Simulation summary

compound, space group, system, method, remark, work function [eV], experimental value
BCo2, -, "(101)-oriented slab, about 8 Å thick, with carbon in place of the outermost boron", WC, -, 4.6, -
1T-Cl2Fe, P-3m1, "2D form, 2-layer slab", LDA, -, 5.7, -
CHfN2Nb2 (001) surface, Immm, slab thickness = 4.7 Å, PBE, -, 3.7, -
NiPtSi2 (110) surface, P4mm, slab thickness = 9.2 Å, PBE, -, 4.9, -
NiAs-type MoN, P63/mmc, "(10-10) surface, 10.0 Å film", optB88-vdW, -, 4.5, MoN (phase not stated): work function 5.33 eV (capacitor top electrode material)
C14 Laves phase Cr2Hf (10-10) surface, -, slab thickness = 4.3 Å, PBEsol, -, 3.6, -
AlB2-type B2Mg (11-20) surface, P6/mmm, slab thickness = 6.2 Å, PBE, -, 4.3, -
AsMo (11-20) surface, P63/mmc, slab thickness = 6.6 Å, PBEsol, -, 4.7, -
MoNW (110) surface, I41md, slab thickness = 7.5 Å, r2SCAN, -, 4.3, -
HgSnTi2 (110) surface, Pmmm, slab thickness = 9.7 Å, PBEsol, -, 4.3, -
ordered TiSi0.5Ge0.5 (100) surface, C2/m, slab thickness = 6.5 Å, LDA, -, 3.9, -
ZrTi3N4, C2/m, "(010) surface, 4.6 Å film", PBE, -, 2.8, -
C, Fmmm, "2D form, 3-layer slab", rev-vdW-DF2, doubtful, 4.4, "C (graphene, P63/mmc): work function 4.34 eV (monolayer, film)"
SeTeZr, P3m1, "2D form, thickness 1 layer", PBE+D3(BJ), -, 4.9, -
CoPd, R-3m, "(10-10) surface, 3.8 Å film", PBEsol, -, 4.8, -
HfSSe, -, "neutral Se vacancy defect (Vac_Se) in a sheet, 36-atom host supercell", PBE, doubtful, 4.8, -
Hf3CN2, P-3m1, "(10-10) surface, 8.4 Å film", PBEsol, -, 4.1, -
AlSi2SrZn (11-20) surface, P3m1, slab thickness = 6.2 Å, PBE+D4, -, 3.5, -
alpha-B2Mo (11-20) surface, P6/mmm, slab thickness = 13.6 Å, r2SCAN, -, 5.3, -
Nb2AsP, Pmm2, "(100) surface, 11.8 Å film", optB88-vdW, -, 4.8, -
CoNiSi, F-43m, "(110) surface, 7.6 Å film", PBE, -, 4.5, -
TaVC, P3m1, "(11-20) surface, 7.5 Å film", WC, -, 3.2, -
Hf4N3 (100) surface, I4/mmm, slab thickness = 11.3 Å, PBEsol, -, 2.5, -
ordered In0.5Al0.5Bi (010) surface, Amm2, slab thickness = 9.1 Å, PBE+D3(BJ), -, 4.2, -